First-principles data

1. Si with 1×10¹⁶ cm⁻³ Ga: VASP (PBEsol) binding energy 47.8 meV, rms radius 2.51 nm
2. Gd₃O₄I (space group I4̄m2): a learned potential, on slabs that it relaxed and DFT didn't mean surface energy of the equilibrium shape, from slabs that a learned potential relaxed and DFT didn't 0.65 J/m², share of the equilibrium shape on its main form of face, from slabs that a learned potential relaxed and DFT didn't 44 %, flatness of the equilibrium shape, from slabs that a learned potential relaxed and DFT didn't 2.24, elongation of the equilibrium shape, from slabs that a learned potential relaxed and DFT didn't 1, sphericity of the equilibrium shape, from slabs that a learned potential relaxed and DFT didn't 0.83
3. LaMgSn (space group Pnma), (210) surface plane: RPBE (remark: on (210), next to La and Mg) barrier to splitting adsorbed N2 in RPBE 1.13 eV
4. KLaBe₄N₄ (space group I4/mcm): r²SCAN net magnetic moment 0.0 μB/atom
5. Si: silicon with 1 B and 3 O added, and 1 Si removed, in charge state −1, structure 6a2f20: our DFT code (PBEsol) energy from the start -1.39 eV
6. Ba₂MgPoO₆ (space group Fm3̄m): r2SCAN+rVV10 net magnetic moment 0.0 μB/atom
7. Zr2GaC (space group P63/mmc): r2SCAN+rVV10 formation energy -0.8 eV/atom
8. Na₂CuAg₃ (space group P6₃/mmc): r²SCAN density 6.21 g/cm³, energy above competing phases 62 meV/atom, cohesive energy 2.44 eV/atom, states at Fermi level 0.27 per eV per atom
9. YRu (space group Pm-3m), (110) surface: GGA-PBE surface energy 1.5 J/m2
10. MgO (space group Fm-3m): GGA-PBEsol formation energy -2.8 eV/atom; vs measured: formation enthalpy -601.7 kJ/mol (298 K, coarse-crystalline)
11. Ba₂MgH₆ (space group P3̄m1): r²SCAN calculated band gap 3.4 eV
12. Ni₁₂Ge₃Si₃C (space group Pm), spin-unpolarized: r²SCAN volume 11 Å³/atom
13. orthorhombic molybdenum monoboride, (150) surface plane: r2SCAN+rVV10 surface energy 3.4 J/m2
14. SnRu₆Mo₁₂Se₂₄ (space group P1̄): r2SCAN+rVV10 energy above competing phases 47 meV/atom, states at Fermi level 0.26 per eV per atom
15. Ni₂NbSn (space group Fm3̄m): r²SCAN volume 15 Å³/atom; vs measured: volume 14.58 Å³/atom (diffraction)
16. WOSe3 (space group C2/c): r2SCAN+rVV10 volume 25 Å³/atom